Computed values

VRu2Si (Fm-3m), at 5 GPa by r2SCAN (remark: not the ground state) => total magnetic moment per atom 0.25 μ_B/atom
LaNiRuSn2 (I-4m2) by MACE-MPA-0 (machine-learned potential) => bulk modulus K 91 GPa
MgY3N (Pm-3m), -1.5% biaxial strain in the (001) plane by r2SCAN => calculated electronic band gap 0.00 eV
Ca2PdPtGa4Sn2 (Amm2) by r2SCAN => DOS within ~0.4 eV of E_F 0.331 states/eV per atom, ω_max(Γ) of the simulation cell 214.2 cm⁻¹, ΔH_mix relative to CaPdGa2Sn (I4mm) and CaPtGa2Sn (I4mm) 0.635 meV per atom
H4PbNCl3 (R3), +1.12% shear, axes [1-100] and [0001] by PBEsol (remark: without LO-TO splitting) => highest-frequency Γ mode without LO–TO splitting 3288 cm⁻¹
IF3 (Cmc21) by HSE06+D3(BJ) => calculated smallest direct gap 3.857 eV
ordered LuAl0.5Ga0.5N2 (C2/m) by r2SCAN => min. optical phonon freq. at Γ (imag. as negative) 105.4 cm⁻¹, average high-frequency dielectric constant 7.500, directionally averaged long-wavelength refractive index 2.739
FeGeF6 (R-3) by MS-PBEl (remark: doubtful: it includes the strain energy of another functional's geometry) => formation enthalpy -2.15 eV/atom
TiO2 (Pna21) by HSE06+BSE => binding energy E_b of the lowest-energy direct exciton 1.002 eV, first bright exciton energy E_X 3.967 eV, BSE refractive index at 589 nm 1.939 [measured: TiO2 (anatase, I41/amd): refractive index = 2.55 (powder); TiO2 (rutile, P42/mnm): exciton binding energy = 6 meV]
W2Co (Fmmm) by SCAN => DOS within ~0.2 eV of E_F 0.540 states/eV per atom, Fermi-surface average of v_F 4.737 10⁵ m/s
Nb2Ti2CN (Pm) by HSE06 => DOS within ~0.2 eV of E_F 0.352 states/eV per atom
ordered KI1.5Br0.5 (C2/m) by PBEsol (remark: doubtful) => directionally averaged hole effective mass (harmonic mean) 1.642 mₑ
YFeAl2 (Cmcm) by HSE06 (remark: doubtful: the run may have ended in a false, metastable or unconverged electronic or spin state; without LO-TO splitting) => highest-frequency Γ mode without LO–TO splitting 341 cm⁻¹
AgSnGaF6 (P3), (0001) in-plane biaxial strain of +1.5% by PBEsol => calculated electronic band gap 3.38 eV
BaPbBiTaO6 (Cm) by LDA => volume 14.9 Å³/atom
L12 FePt3 (Pm-3m), [110] axis strained uniaxially by +3% by MEAM (force field) (remark: not the ground state) => volume 14.3 Å³/atom [measured: unstrained FePt3 (Pm-3m): volume = 14.42 Å³/atom (diffraction)]
ScInS2 (R3m) by SG4 => formation enthalpy -1.27 eV/atom
F (R-3m) by r2SCAN+D3(BJ) (remark: without LO-TO splitting) => highest-frequency Γ mode without LO–TO splitting 1036 cm⁻¹
V4SnN2O (P-6m2) by PBEsol (remark: without LO-TO splitting) => highest-frequency Γ mode without LO–TO splitting 657 cm⁻¹
TiCr5Se6 (P-31m) by PBEsol (remark: doubtful) => total magnetic moment per atom 1.33 μ_B/atom
AsSeCl (C2/m) by rVV10 => directionally averaged hole effective mass (harmonic mean) 0.669 mₑ, shear modulus (VRH average) 11.66 GPa, polycrystalline Young's modulus (Hill) 30.75 GPa, Poisson's ratio (Voigt–Reuss–Hill average) 0.318
TiTa2N (P4/nmm) by PET-OMAD-S (machine-learned potential) => shear modulus (VRH average) 68.57 GPa, polycrystalline Young's modulus (Hill) 184.5 GPa, c11 273.0 GPa, c12 145.4 GPa, c13 161.2 GPa, c33 311.4 GPa
Ti2PdAg (Fm-3m), cell parameters taken from Sc2PdAg by HSE06 => total magnetic moment per atom 0.81 μ_B/atom
Sc4PSe3 (Pm-3m), (111) in-plane biaxial strain of -2% by PBEsol (remark: without LO-TO splitting) => highest-frequency Γ mode without LO–TO splitting 305 cm⁻¹